{"formula": "AgPdY2", "sg": "P4/mmm", "xc": "r2SCAN", "volume per atom [Å³ per atom]": 22.6}
{"formula": "Cs2TlPb2F7", "sg": "C2/m", "xc": "r2SCAN", "Pb-site Vzz [×10²¹ V/m²]": -7.07, "Pb-site field-gradient asymmetry parameter": 0.52}
{"formula": "C4H5DyN2O7S", "sg": "P2_1/c", "xc": "r²SCAN+rVV10", "K0 [GPa]": 43}
{"formula": "CoRu3", "sg": "P63/mmc", "case": "99Ru Mössbauer spectrum", "xc": "r2SCAN", "Ru IS vs. Ru metal [mm/s]": 0.05}
{"formula": "VPdTe6", "sg": "P-1", "xc": "r²SCAN+rVV10", "max. atomic-sphere spin moment ms [μB]": 1.79}
{"formula": "GaRh4Y4", "sg": "C2/m", "xc": "r2SCAN", "average QTAIM charge of Y [e]": 1.62, "average QTAIM charge of Rh [e]": -1.61, "average QTAIM charge of Ga [e]": -0.02}
{"formula": "Y6CoCl10", "sg": "P-1", "xc": "r²SCAN+rVV10", "electron effective mass at 14° from [01−1] [m_e]": 11, "effective mass of electrons at an angle of 4° to the crystallographic a axis [m_e]": 32, "electron effective mass at 19° from [111] [m_e]": 46}
{"formula": "Cm2PoO2", "sg": "I4/mmm", "xc": "r²SCAN shifted to the HSE06 gap", "calculated absorption onset relative to the band gap [eV]": 0.51, "direct absorption onset at α = 10 μm⁻¹ [eV]": 2.49, "α_direct at λ = 589 nm [per μm]": 4.9, "ideal solar cell efficiency for a 0.5 μm thick absorber with direct absorption only [%]": 16.8}
{"formula": "monoclinic 1T'-WTe2", "xc": "r²SCAN+rVV10", "stiffness coefficient c11 [GPa]": 176, "stiffness coefficient c12 [GPa]": 42.1, "stiffness coefficient c13 [GPa]": 12.7, "stiffness coefficient c22 [GPa]": 130, "stiffness coefficient c23 [GPa]": 19.4, "stiffness coefficient c33 [GPa]": 33.4}
{"formula": "SrPt2Bi2", "sg": "P4/nmm", "xc": "r²SCAN+rVV10", "absorptive part of the interband relative permittivity at 0.5 eV": 73, "absorptive part of the interband relative permittivity at 0.75 eV": 37, "absorptive part of the interband relative permittivity at 1 eV": 22, "absorptive part of the interband relative permittivity at 1.25 eV": 21, "absorptive part of the interband relative permittivity at 1.5 eV": 18, "absorptive part of the interband relative permittivity at 2 eV": 17}
{"formula": "NaBa4Ru3O12", "sg": "P63mc", "xc": "r²SCAN shifted to the HSE06 gap", "refractive index for 589 nm light polarised normal to the c axis": 2.67, "c-axis refractive index at 589 nm": 2.90}
{"formula": "OsNiNa2O6", "sg": "P2_1/c", "xc": "r²SCAN+U", "average QTAIM charge of Na [e]": 0.89, "average QTAIM charge of Ni [e]": 1.45, "average QTAIM charge of Os [e]": 2.96, "average QTAIM charge of O [e]": -1.03}
{"formula": "HfFeSr2O6", "sg": "C2/m", "xc": "r²SCAN+U", "average QTAIM charge of Sr [e]": 1.63, "average QTAIM charge of Fe [e]": 2.00, "average QTAIM charge of Hf [e]": 2.62, "average QTAIM charge of O [e]": -1.31}
{"formula": "NbGaO4", "sg": "I-4", "xc": "r²SCAN+rVV10", "stiffness coefficient c16 [GPa]": -1.8}
{"formula": "Ba3As2P4O16", "sg": "C2/c", "xc": "r2SCAN", "As-site Vzz [×10²¹ V/m²]": -27.1, "As-site field-gradient asymmetry parameter": 0.12, "magnitude of CQ(As) [MHz]": 204, "highest nuclear quadrupole resonance frequency of arsenic [MHz]": 102}
{"formula": "Pt3Zn8", "sg": "C2/m", "xc": "r2SCAN", "stiffness coefficient c46 [GPa]": -12.5}
{"formula": "Ho2Te5", "sg": "Cmcm", "xc": "r²SCAN+rVV10", "450 nm reflectance [%]": 32, "550 nm reflectance [%]": 32, "633 nm reflectance [%]": 55, "650 nm reflectance [%]": 57}
{"formula": "orthorhombic ZrCaO3", "xc": "r2SCAN", "K0 [GPa]": 163, "measured": "bulk modulus = 154 GPa (high-pressure diffraction)"}
{"formula": "Co2HfMg", "sg": "P4/mmm", "xc": "r2SCAN", "mean ε2 over 800–2500 nm (interband only, no Drude term)": 17}
{"formula": "CrMn2Ge", "sg": "F-43m", "xc": "r2SCAN", "unscreened plasma energy of the conduction electrons [eV]": 3.80, "lowest plasmon energy ħω_pl [eV]": 16.22, "absorptance averaged over the solar spectrum in the opaque limit [%]": 51, "fraction of daylight transmitted by a 10-nm-thick film [%]": 33, "mean ε2 over 800–2500 nm (interband only, no Drude term)": 22}
{"formula": "Ca5In2As", "sg": "I4/mcm", "xc": "r2SCAN", "number of electrons in occupied 5s states per In atom": 1.5, "barycentre of the filled part of the In 5s band referenced to the Fermi energy [eV]": -5.28, "number of electrons in occupied 5p states per In atom": 3.2, "barycentre of the filled part of the In 5p band referenced to the Fermi energy [eV]": -1.22, "number of electrons in occupied 4s states per As atom": 1.8, "barycentre of the filled part of the As 4s band referenced to the Fermi energy [eV]": -10.22}
{"formula": "Ba2ZnAl4Ge3", "sg": "P-4m2", "xc": "r2SCAN", "450 nm reflectance [%]": 54, "550 nm reflectance [%]": 57, "633 nm reflectance [%]": 56, "650 nm reflectance [%]": 57}
{"formula": "Ru2Sc5", "sg": "C2/c", "xc": "r2SCAN", "average QTAIM charge of Sc [e]": 1.26, "average QTAIM charge of Ru [e]": -3.16}
{"formula": "Ir6Rh5Fe", "sg": "Immm", "xc": "r2SCAN", "electronic DOS at the Fermi energy [per eV per atom]": 1.03}